| compound | symmetry | system | functional | remark | result | experimental value |
|---|---|---|---|---|---|---|
| Na1 O1 | P6$_3$/mmc | - | r2SCAN meta-GGA | - | mean atomic volume 12 A^3/atom | Na1 O1 (P-62m): volume 12.40 Å³/atom (diffraction) |
| Au1 In3 Mg12 | P4/mmm | neutral Mg vacancy (VMg) (site 5 of 5), 32-atom supercell, referenced to the pure elements | mBEEF | doubtful: it includes the strain energy of another functional's geometry | formation energy 0.8 eV | - |
| 1T-HfSe$_2$ | - | ultrathin sheet, 2 ML | PET-MAD-S 1.6+D3(BJ) (machine-learned potential) | - | cleavage energy 0.3 J m⁻² | - |
| HfZrSe4I4 | P1 | - | rev-vdW-DF2 | - | hole eff. mass (directional harmonic avg.) 0.904 m₀; mixing enthalpy with respect to P$\bar{1}$ ZrSe$_2$I$_2$ and P$\bar{1}$ HfSe$_2$I$_2$ 0.094 meV atom⁻¹ | - |
| S3 Se2 Te3 Zn8 | Pm | Sb at the Se position (SbSe) (site 2 of 2), 1 of 4 replaced | r2SCAN+rVV10 | doubtful | total spin magnetic moment of the cell 0.333 Bohr magnetons; largest on-site spin moment 0.088 Bohr magnetons | - |
| Ag3 Al2 Ga1 | Pmmn | - | DFT (PBEsol) | - | mean atomic volume 16 A^3/atom | - |
| Pt3 S3 Se1 Te2 | P3m1 | neutral S self-interstitial (S$_\text{i}$), 36-atom supercell, referenced to the pure elements | PET-MAD-S 1.6 (machine-learned potential) | doubtful: it includes the strain energy of another functional's geometry | formation energy 1.9 eV | - |
| Nb5Mo4 | P-3m1 | - | DFT (PBEsol) | - | calculated energy gap 0.0 eV | - |
| P1 Ru1 Ti1 | P31m | - | r2SCAN+D3(BJ)-ATM | - | N(E) within ~0.4 eV of E$_F$ 0.605 states/eV per atom | - |
| Ge3 O8 Sn5 | Pmm2 | Pb at the Sn position (PbSn) (site 4 of 5), 1 of 10 replaced | HSE06 hybrid DFT | doubtful: it includes the strain energy of another functional's geometry | ΔE$_{sub}$ 0.3 eV | - |
| Pb6 S7 Sn1 | Immm | neutral interstitial Cu atom (Cu$_\text{i}$), 28-atom supercell, referenced to the pure elements | DFT-LDA | doubtful | formation energy 1.2 eV | - |
| NaBi2NbO6 | P21/c | - | r2SCAN meta-GGA | - | calculated energy gap 2.8 eV | - |
| Mn1 Na2 O6 Te1 | R3 | N at the O position (NO) (3-fold site), 1 of 24 replaced | PBEsol+DMFT | - | highest long-lived on-site d-electron moment in the paramagnetic (PM) phase 2.982 Bohr magnetons; max. instantaneous d moment 3.180 Bohr magnetons | - |
| AlNiTe2Br2 | P-1 | - | SevenNet-l3i5 (machine-learned potential) | doubtful: it includes the strain energy of another functional's geometry | mixing enthalpy with respect to C2/m NiTeBr and C2/m AlTeBr 57.40 meV atom⁻¹ | - |
| Ge1 La6 Te5 (010) surface | C2/m | d$_{slab}$ = 20.2 Å | HSE03 | doubtful: it includes the strain energy of another functional's geometry | γ$_{surf}$ 0.6 J m⁻² | - |
| ZrPtIn5 | P4/mmm | Pb substituting for In (11-fold site), 1 in 20 | rMS-RPBEl | doubtful: it includes the strain energy of another functional's geometry | ΔE$_{sub}$ 0.8 eV | - |